Task: estimate the LDA+U result for AuCuGa₂O₄ (P6̄m2, #187).
Answer: mean atomic volume 11 Å³ per atom

Task: estimate the HSE06+D3(BJ) result for BiPTe₂Br₂ (Pm, #6).
Answer: mean atomic volume 30 Å³ per atom

Q: What does hybrid DFT (HSE06) give for Ba₃CaSi₈ (R32, #155)?
A: The mean atomic volume is 24 Å³ per atom.

Task: estimate the vdW-DF-cx result for PbSnSeTe (P2₁/m, #11).
Answer: mean atomic volume 30 Å³ per atom

Q: What does HSE12s give for Sn₃Si₇ (I4̄m2, #119)?
A: The mean atomic volume is 24 Å³ per atom.

Task: estimate the MS2 result for infinite-layer CaCuO₂ (-0.8% isotropic strain within the (110) plane).
Answer: mean atomic volume 12 Å³ per atom

Task: estimate the hybrid DFT (HSE06) result for Au₄Zr₂Se₃S₃ (Cm, #8).
Answer: mean atomic volume 26 Å³ per atom

Q: What does DFT (PBEsol) give for VW (Fd3̄m, #227) (+0.75% isotropic strain within the (111) plane)?
A: The mean atomic volume is 14 Å³ per atom.

Q: What does DFT (r2SCAN) give for Cs₅F₄Cl (C2/m, #12)?
A: The mean atomic volume is 30 Å³ per atom.

Task: estimate the r²SCAN-L result for SnGe₃ (P3m1, #156).
Answer: mean atomic volume 26 Å³ per atom

Q: What does DFT (PBEsol) give for BaAu2GaIn (F222)?
A: The mean atomic volume is 24 Å³ per atom.

Task: estimate the DFT (PBEsol) result for rock-salt CaO (Fm3̄m, #225) (+1% isotropic strain within the (110) plane).
Answer: mean atomic volume 14 Å³ per atom
In experiments on unstrained CaO (Fm-3m), the volume is 13.92 Å³/atom (298 K, diffraction).

Q: What does optB88-vdW give for Bi₂SnSe₅ (P1, #1)?
A: The mean atomic volume is 34 Å³ per atom.

Task: estimate the DFT (r2SCAN) result for TiIrCdAl (F4̄3m, #216).
Answer: mean atomic volume 16 Å³ per atom

Q: What does SOGGA11 give for NbPt₂ (Immm, #71) (+1.6% isotropic strain within the (001) plane)?
A: The mean atomic volume is 16 Å³ per atom.
As measured, unstrained NbPt2 (Immm) has a volume of 15.60 Å³/atom (diffraction).

Q: What does vdW-DF2 give for Pb2Zn5S5Te2 (R3m)?
A: The mean atomic volume is 29 Å³ per atom.